Compound	Symmetry	System	Method	Remark	Result	lab value
CsO$_2$Sb	#15	-	PBE	doubtful: it includes the strain energy of another functional's geometry	formation energy -1.49 eV per atom	-
Al$_3$As$_2$GaSb$_2$	#156	-	r2SCAN	doubtful: the gap is so narrow that the bands may be crossed or inverted	computed min. direct gap 0.124 eV	-
Ba$_2$LaNaO$_{12}$Ti$_4$	#123	-	r2SCAN	doubtful	harmonic mean of the directional hole effective masses 2.144 m₀	-
ZB gallium monoarsenide	-	[001] axis strained uniaxially by -1%	WC	-	cell volume per atom 23.0 Å3/atom	unstrained GaAs (F-43m): volume 22.59 Å³/atom (diffraction)
Ta3Nb2P5	Cm	-	MACE-MPA-0 (machine-learned potential)	without LO-TO splitting	highest Γ-point phonon frequency 262 cm-1	-
WMoS2Te2	P3m1	+1.5% biaxial strain in the (0001) plane	PET-OMat-S+D3(BJ) (machine-learned potential)	-	lowest zone-centre optic mode frequency (negative when imaginary) 29.85 cm-1	-
HfNb2CN2	P-3m1	-	r2SCAN	-	computed bandgap 0.00 eV	-
BrClInTl	#99	-	PET-OMat-S (machine-learned potential)	-	formation energy -0.94 eV per atom	-